Calculated properties

Formula; Symmetry; Case; Method; Mean atomic volume [Å^3/atom]; measured
wurtzite SiGe; P63mc; -; PBEsol; 21.2; -
WTaAl2; P4/mmm; -; PET-OMAD-S (machine-learned potential); 15.7; -
WSiC₂; P-4m2; -; PBE; 12.0; -
hexagonal Na3P; P63/mmc; +2% biaxial strain in the (0001) plane; PET-MAD-S 1.6 (machine-learned potential); 23.9; unstrained Na3P (P63/mmc): volume 23.32 Å³/atom (165 K, diffraction)
NiSi₃P₄; I-42m; +1% biaxial strain parallel to (001); SevenNet-0 (machine-learned potential); 17.8; unstrained NiSi3P4 (I-42m): volume 17.22 Å³/atom (diffraction)
TiNbCN; P4/mmm; -; r2SCAN; 10.4; -
Ca₃BN₃; P4/mmm; -2.4% biaxial strain parallel to (001); SevenNet-l3i5 (machine-learned potential); 14.4; unstrained Ca3BN3 (P4/mmm): volume 14.78 Å³/atom (diffraction)
Sr₂ZnN₂; I4/mmm; at 5 GPa; PET-OMat-S (machine-learned potential); 18.2; Sr2ZnN2 (I4/mmm) at ambient pressure: volume 19.24 Å³/atom (diffraction)
PtHg2; P4/mmm; -; r2SCAN; 22.6; volume 21.33 Å³/atom (diffraction)
cubic potassium bismuthide; Fm-3m; -; PBEsol; 38.8; K3Bi (P63/mmc): volume 45.17 Å³/atom (diffraction)
α-tin; Fd-3m; -; r2SCAN+rVV10; 34.9; volume 34.19 Å³/atom (diffraction)
NaCl (table salt); -; -; r2SCAN; 21.9; volume 22.43 Å³/atom (diffraction)
In₂AlPAs₂; I-4m2; -; SevenNet-0 (machine-learned potential); 26.3; -
Ta₃HfC₄; I4/mmm; -; PBEsol; 11.2; -
V; Im-3m; -; MS2; 13.1; volume 13.72 Å³/atom (diffraction)
L21 HfPd₂Al; -; at 8 GPa; PBEsol; 15.3; -
rock-salt cesium hydride; -; -; PBE; 33.3; volume 32.40 Å³/atom (diffraction)
B1 magnesium selenide; -; -; r2SCAN; 20.5; -
ScInN₂; P4/nmm; -; MACE-MPA-0 (machine-learned potential); 12.3; -
RbLuS₂; R-3m; -; LDA; 24.3; volume 26.25 Å³/atom (293 K, diffraction)
Cu3Au-type InPt₃; -; -; PBE; 16.6; volume 15.86 Å³/atom (diffraction)
delafossite LaCuO2; R-3m; at 4 GPa; PBE+U; 18.0; LaCuO2 (R-3m) at ambient pressure: volume 18.10 Å³/atom (diffraction)
MgCN₂ (magnesium cyanamide); R-3m; -; SevenNet-0 (machine-learned potential); 11.2; -
CuAu-type NaBi; -; -; PBEsol; 27.7; -